{"formula": "Ba2SrP2O8", "sg": "No. 166", "xc": "GGA-PBEsol", "electron effective mass [m0]": 0.85}
{"formula": "Ga2AlN3", "sg": "P3m1", "case": "P3m1 order with 33% unlike pairs", "xc": "GW (G₀W₀@PBEsol)", "computed bandgap energy [eV]": 3.8, "experiment": "Ga2AlN3 (alloy, P63mc): band gap 4.09 eV (film, photoluminescence peak)"}
{"formula": "paraelectric LN", "xc": "vdW-DF-cx", "volume per atom [Å³/atom]": 11, "experiment": "volume 10.29 Å³/atom (diffraction)"}
{"formula": "AgGaSeTe", "sg": "No. 8", "case": "-0.8% uniaxial strain along [001]", "xc": "r²SCAN+rVV10", "computed bandgap energy [eV]": 0.0}